* barium oxide (P6₃/mmc, no. 194): SevenNet-0 (machine-learned potential) (remark: without LO-TO splitting) highest-frequency Γ mode without LO–TO splitting 245 cm^-1 [experimental value: BaO (Fm-3m): highest zone-centre phonon 146 cm⁻¹ (infrared TO mode)]
* hafnium zirconium nitride (HfZr₂N) (C2, no. 5), uniaxial [100] strain of -1%: MACE-MPA-0 (machine-learned potential) (remark: without LO-TO splitting) highest-frequency Γ mode without LO–TO splitting 483 cm^-1
* Nb-Mo compound Nb₂Mo₃ (R3̄m, no. 166), under 4 GPa pressure: PET-OMAD-S (machine-learned potential) (remark: without LO-TO splitting) highest-frequency Γ mode without LO–TO splitting 245 cm^-1
* Ba-Co-Zn compound Ba₂Co₂Zn (R3̄m, no. 166): PBEsol (remark: without LO-TO splitting) highest-frequency Γ mode without LO–TO splitting 269 cm^-1
* Cu-Al compound CuAl (Pm3̄m, no. 221), biaxially strained by +1.6% in the (001) plane: PET-OMat-S (machine-learned potential) (remark: without LO-TO splitting) highest-frequency Γ mode without LO–TO splitting 247 cm^-1
* barium hafnium zirconium oxide (Ba₃HfZr₂O₉) (P3̄m1, no. 164), sheared by +3.38% between the [0001] and [112̄0] axes: MACE-MPA-0 (machine-learned potential) (remark: without LO-TO splitting) highest-frequency Γ mode without LO–TO splitting 752 cm^-1
* Nb4N2SnS (P-6m2): PET-OMat-S (machine-learned potential) (remark: without LO-TO splitting) highest-frequency Γ mode without LO–TO splitting 494 cm^-1
* Ba-Rh-Zn compound Ba₂Rh₂Zn (R3̄m, no. 166): PBEsol (remark: doubtful: the cell's symmetry or starting geometry may have kept it from a lower structure; without LO-TO splitting) highest-frequency Γ mode without LO–TO splitting 217 cm^-1
* LaWN3 (Pmc21): PBEsol (remark: without LO-TO splitting) highest-frequency Γ mode without LO–TO splitting 947 cm^-1
* ZnSb₂Se (R3m, no. 160): rVV10 (remark: without LO-TO splitting) highest-frequency Γ mode without LO–TO splitting 198 cm^-1
* strontium lead oxide (SrPbO₂) (Pmmn, no. 59), in the SrSnO₂ lattice: PBEsol (remark: without LO-TO splitting) highest-frequency Γ mode without LO–TO splitting 609 cm^-1
* barium hafnium nitride (BaHfN₂) (I4̄2d, no. 122): PET-MAD-S 1.6 (machine-learned potential) (remark: without LO-TO splitting) highest-frequency Γ mode without LO–TO splitting 814 cm^-1
* Li₂HfBr₂I₄ (C2/m, no. 12): PET-OMat-S (machine-learned potential) (remark: without LO-TO splitting) highest-frequency Γ mode without LO–TO splitting 285 cm^-1
* barium palladium oxide (BaPdO₃) (P6₃22, no. 182): PBEsol (remark: without LO-TO splitting) highest-frequency Γ mode without LO–TO splitting 605 cm^-1
* Pb₂Zn₅S₅Te₂ (R3m, no. 160): PET-OMat-S (machine-learned potential) (remark: without LO-TO splitting) highest-frequency Γ mode without LO–TO splitting 306 cm^-1
* Ta-Ag-Cu compound TaAg₂Cu₃ (P4mm, no. 99), under 8 GPa pressure: HSE06 (remark: without LO-TO splitting) highest-frequency Γ mode without LO–TO splitting 236 cm^-1
* zinc silicate (I4̄2m, no. 121): AM05 (remark: without LO-TO splitting) highest-frequency Γ mode without LO–TO splitting 896 cm^-1
* Mn-Al-Sn compound MnAlSn (Pnma, no. 62), under biaxial strain of +1.6% in the (001) plane, other dimensions fixed: PET-OMat-S (machine-learned potential) (remark: without LO-TO splitting) highest-frequency Γ mode without LO–TO splitting 341 cm^-1
* RbYS2 (R-3m): r2SCAN (remark: without LO-TO splitting) highest-frequency Γ mode without LO–TO splitting 273 cm^-1
* CrMoIr8 (P4/m): PET-OMat-S (machine-learned potential) (remark: without LO-TO splitting) highest-frequency Γ mode without LO–TO splitting 230 cm^-1
* CaLi4P2 (R-3m): MACE-MPA-0 (machine-learned potential) (remark: without LO-TO splitting) highest-frequency Γ mode without LO–TO splitting 440 cm^-1
* barium lead tungsten oxide (BaPbWO₆) (P312, no. 149), under 6 GPa pressure: PBEsol (remark: without LO-TO splitting) highest-frequency Γ mode without LO–TO splitting 774 cm^-1
* barium tungsten fluoride (BaWF₆) (Fm3̄m, no. 225): r2SCAN (remark: without LO-TO splitting) highest-frequency Γ mode without LO–TO splitting 633 cm^-1
* L12 ZrRh3 (Pm-3m), +1.2% biaxial strain in the (111) plane: HSE06 (remark: without LO-TO splitting) highest-frequency Γ mode without LO–TO splitting 216 cm^-1
* V-Pd-Zn compound VPd₂Zn (P4/mmm, no. 123): PET-OMat-S (machine-learned potential) (remark: without LO-TO splitting) highest-frequency Γ mode without LO–TO splitting 257 cm^-1
* Y-Cu-Al compound YCuAl₅ (P4/mmm, no. 123): SevenNet-l3i5 (machine-learned potential) (remark: without LO-TO splitting) highest-frequency Γ mode without LO–TO splitting 312 cm^-1
* Zr-Ti-Zn compound ZrTiZn (I4mm, no. 107): r2SCAN (remark: without LO-TO splitting) highest-frequency Γ mode without LO–TO splitting 247 cm^-1
* zirconium tin germanide (Zr₈Sn₃Ge) (P422, no. 89): r2SCAN (remark: without LO-TO splitting) highest-frequency Γ mode without LO–TO splitting 254 cm^-1
* Cd₅STe₄ (R3m, no. 160): HSE06 (remark: without LO-TO splitting) highest-frequency Γ mode without LO–TO splitting 268 cm^-1
* La-Sc-Al compound LaSc₂Al₃ (P4/mmm, no. 123): HSE06 (remark: without LO-TO splitting) highest-frequency Γ mode without LO–TO splitting 274 cm^-1
* Ta4AlW5 (P4/mmm), -1% biaxial strain in the (001) plane: r2SCAN (remark: without LO-TO splitting) highest-frequency Γ mode without LO–TO splitting 357 cm^-1
* Ca-Mg-Ag-Y compound CaMgAgY (F4̄3m, no. 216), uniaxial [110] strain of +3.6%: HSE06 (remark: without LO-TO splitting) highest-frequency Γ mode without LO–TO splitting 226 cm^-1